r2SCAN run on BaFe2Si2 (I4/mmm) finished: magnetic moment = 0.00 μB/atom
r2SCAN run on Y6Ir5 (Immm) finished: volume = 22.5 Å³/atom
r2SCAN+rVV10 run on CrSeCl (Pmmn) finished: density = 4.31 g/cm³, energy above competing phases = 21 meV/atom, cohesive energy = 3.75 eV/atom
PBEsol run on MgNbFe4 (F-43m) finished: shear modulus = 97 GPa, Young's modulus = 248 GPa
HSE06 run on Mg2ZnP2 (P3m1) finished: magnetic moment = 0.00 μB/atom
r2SCAN+D4 run on Ac4N3 (R-3m) finished: shear modulus = 21 GPa, Young's modulus = 58 GPa
r2SCAN+U run on CsFeF3 (C2/c) finished: formation energy = -2.76 eV/atom
RPA, on RPBE's structures run on NbZn5 (Cmmm), (010) surface finished: adsorption energy of CO in the RPA = -0.10 eV
HSE06 run on half-Heusler ErPdSb (remark: 4f levels left out) finished: computed least direct gap = 1.28 eV, computed band gap with spin-orbit coupling = 0.36 eV [observed: band gap 0.28 eV (polycrystal, Arrhenius slope of high-temperature resistivity)]
r2SCAN run on Sc4TaN5 (R-3m) finished: density = 6.43 g/cm³, energy above competing phases = 57 meV/atom, cohesive energy = 6.81 eV/atom, states at Fermi level = 0.17 per eV per atom
r2SCAN run on W2Ni3Si (P63/mmc), (11-20) surface (remark: on (11−20)) finished: barrier to splitting gaseous H2S in r2SCAN = 0.00 eV
r2SCAN run on SrNi4Cu8 (I4/mmm) finished: density = 8.23 g/cm³, energy above competing phases = 53 meV/atom, cohesive energy = 3.95 eV/atom, states at Fermi level = 0.52 per eV per atom
r2SCAN+rVV10 run on SnGe7 (P-43m) finished: volume = 24.0 Å³/atom
an optimally tuned hybrid (PBE-based) run on zirconium triselenide (P21/m) finished: tuned share of exact exchange at short range = 26.6 %, spread of the Wannier function that it's tuned on = 2.76 Å²
r2SCAN run on Y2GaP(111) surface (Cmcm) finished: surface energy = 0.97 J/m2
r2SCAN run on CuPt5S8 (F-43m) finished: density = 8.63 g/cm³, energy above competing phases = 81 meV/atom, cohesive energy = 4.39 eV/atom, states at Fermi level = 0.42 per eV per atom
r2SCAN run on Ti5C4N (R-3m) finished: magnetic moment = 0.00 μB/atom
r2SCAN run on TiTa2Fe8Al (P3m1) finished: volume = 13.1 Å³/atom
a hydrogen-like model (on r2SCAN+rVV10's band mass) run on tetradymite-type Bi2TeSe2, zirconium replacing bismuth (ZrBi) (remark: a hydrogen-like estimate) finished: defect's deepest level by HSE06, from the nearer band edge = 0.00 eV, Zr's donor level below the conduction-band bottom, by HSE06 = 0.00 eV
r2SCAN run on Sc4SiS3 (I4/mmm), hydrogen interstitial defect (H_i) finished: binding energy of one added H atom = -0.64 eV, volume that one added H atom takes up = 2.7 Å³, change of the cell's net moment with one H atom added = 0.00 μB
the study of a defect (r2SCAN, against HSE06's band edges) run on cation-ordered orthorhombic zinc titanium nitride, indium replacing titanium (InTi) finished: defect's formation energy in mid-gap, under the growth that favours it = 1.05 eV
r2SCAN+U, scaled to measurement run on walstromite (BaCa2Si3O9) finished: energy of Mn²⁺'s emission from r2SCAN+U = 2.12 eV
r2SCAN run on alpha-strontium metasilicate (C2/c) finished: depth of the self-trapped hole's level = 2.38 eV, hole self-trapping energy = 0.90 eV
r2SCAN+rVV10 run on Zr3N2 (Immm) finished: volume = 14.6 Å³/atom
r2SCAN run on Sm6MoO12 (R-3) (remark: 4f moments left out) finished: magnetic moment = 0.00 μB/atom
HSE06+D3 run on CdGa2SiAs4 (I-42m) finished: computed least direct gap = 1.42 eV, computed band gap with spin-orbit coupling = 1.34 eV, density = 5.34 g/cm³, energy above competing phases = 12 meV/atom
LDA against the same mixture relaxed again run on Sr16Ge7O28(CO4) (P1), compare: mixture finished: energy in LDA above the mixture of its competing phases = 16 meV per atom
r2SCAN run on Li3Zn2Ga9 (Immm) finished: shear modulus = 31 GPa, Young's modulus = 78 GPa
r2SCAN run on Sc5In2Bi2 (Cmce) (remark: the magnetic order is undecided) finished: largest atomic moment = 0.15 μB, magnetisation = 0.04 T, size of the spin polarisation at Fermi level = 24 %, lead of parallel spins over the best other order = 1 meV per magnetic atom
r2SCAN+rVV10 run on Ba3Ga3N5 (C2/c) finished: magnetic moment = 0.00 μB/atom
r2SCAN run on Sc4AgZn3 (R-3m), (01-12) surface finished: surface energy = 1.52 J/m2
r2SCAN run on Sc15NbGe32 (Cm) finished: shear modulus = 64 GPa, Young's modulus = 155 GPa